DFT results

PBE+D3(BJ) predicts that TaSSe (P-6m2) (at 1 GPa) has a volume of 19.7 Å^3/atom.

DFT-PBE gives V2H (I41/amd) (-2% biaxial strain in the (100) plane) a volume of 9.4 Å^3/atom.

SevenNet-0 (machine-learned potential) predicts that Rb2PbO3 (Cmcm) (+1.6% uniaxial strain along [100]) has a volume of 21.6 Å^3/atom. As measured, unstrained Rb2PbO3 (Cmc21) has a volume of 20.34 Å³/atom (diffraction).

rev-vdW-DF2 predicts that HfMoSe3Te (P3m1) has a volume of 23.4 Å^3/atom.